Within optB88-vdW, Zn3Hg2MgSe6 (space group P3m1) is found to have a volume of 26.3 Å³ per atom. KTaF6 (space group Fm-3m) was studied in PBEsol, where its volume equals 23.4 Å³ per atom. Ga2O3 (space group R-3) was studied in HSE06, where its volume equals 10.1 Å³ per atom. In experiments on Ga2O3 (C2/m), the volume is 10.44 Å³/atom (273 K, diffraction). GaAl3N4 (space group P-4m2) was studied in r2SCAN, where its volume equals 10.7 Å³ per atom. Within TM, Pd2Si (space group I4/mmm) is found to have a volume of 15.1 Å³ per atom. In experiments on Pd2Si (P-62m), the volume is 13.94 Å³/atom (diffraction). Within PBEsol, MoCs2OBr5 (space group I4mm) is found to have a volume of 32.9 Å³ per atom. Within rigid-ion Morse (force field), Ca2SrO3 (space group P-3m1) (at 4 GPa) is found to have a volume of 14.1 Å³ per atom. Al3MgBa (space group F222) was studied in HSE06, where its volume equals 25.0 Å³ per atom. Within HSEsol, D022 Ni3V is found to have a volume of 10.5 Å³ per atom. Measurements on it find a volume of 11.31 Å³/atom (diffraction). Within PET-OMAD-S (machine-learned potential), K4SSe (space group R-3m) is found to have a volume of 34.8 Å³ per atom. Cd2Y (space group P6/mmm) was studied in PET-OMAD-S (machine-learned potential), where its volume equals 23.4 Å³ per atom. Measurements on Cd2Y (P-3m1) find a volume of 24.09 Å³/atom (diffraction). Ni2Cu2Sn (space group I4mm) was studied in HISS, where its volume equals 13.0 Å³ per atom.